Calculated properties

r2SCAN gives Co7Mn in Fm-3m (remark: doubtful) an average volume per atom of 11.2 Å³/atom.

r²SCAN+D3(BJ) gives GeS in Imma (P = 1.5 GPa) a largest Ge–ligand distance in the first coordination shell of 2.444 Å and a volume strain ε_V of -5.573 %.

LDA gives CoNi5Pt2 in I4/mmm (+1.5% strain along the [001] axis, no transverse cell relaxation) a density of states within about 0.2 eV of the Fermi energy of 1.467 states/eV per atom, a near-E_F spin polarization of -64.36 % and a largest single-site spin moment (m_max) of 1.823 μB.

r2SCAN predicts that WSi3C4 in R3m has a formation energy per atom of -0.04 eV atom⁻¹.

PBEsol+DMFT gives Mg3MnO4 in Pmmm ((010) in-plane biaxial strain of +1.6%, no out-of-plane cell relaxation) a maximum dynamically screened moment of a d shell in the paramagnetic state of 4.836 μB and a highest instantaneous on-site magnetic moment of the d electrons of 4.852 μB.

mBEEF gives Al4Se2SiSn in I-4 a directional harmonic mean hole mass ⟨1/m_h*⟩⁻¹ of 0.526 m_0.

PBEsol+SOC predicts that cubic Laves phase NpOs2 has a density of states within about 0.2 eV of the Fermi energy of 1.845 states/eV per atom, a largest single-site spin moment (m_max) of 2.379 μB and a maximum absolute local orbital moment of 1.990 μB. Experiment gives it an ordered moment of 0.4 μB (polycrystal, for Np, Mössbauer hyperfine field).

PBEsol+DMFT predicts that AlCo2GaMn2Ti2 in P-4m2 has a maximum dynamically screened moment of a d shell in the paramagnetic state of 1.174 μB, a highest instantaneous on-site magnetic moment of the d electrons of 2.117 μB and a mass enhancement m*/m of 1.885.

r2SCAN predicts that Al4BN2P3 in I-4m2 (remark: doubtful: two programs disagree under PBEsol) has a c of 24.34 Å.

PET-MAD-S 1.6 (machine-learned potential) gives Cd2MgS2Se in Imm2 a formation energy per atom of -1.07 eV atom⁻¹.

LDA predicts that Nb2PtS10Sn2 in P-3m1 (P = 2 GPa) has a calculated band gap E_g of 0.00 eV.

HSE06 gives Li3Zn in Fm-3m a density of states within about 0.2 eV of the Fermi energy of 0.384 states/eV per atom and a mean Fermi velocity ⟨v_F⟩ of 8.855 10⁵ m/s.